How well do first-principles methods describe CsAs4F13 (I-4)?

Volume: calculated: SevenNet-0 (machine-learned potential) 18.18 Å³/atom; PBE+D3(BJ) 17.13 Å³/atom; DFT (r2SCAN) 16.95 Å³/atom; DFT (PBE) 19.03 Å³/atom | expt.: 17.10 Å³/atom (200 K, diffraction)
Lattice constant c: calculated: DFT (PBEsol) 6.692 Å | expt.: 6.726 Å (200 K, diffraction)
Lattice constant a: calculated: DFT (PBEsol) 9.571 Å | expt.: 9.568 Å (200 K, diffraction)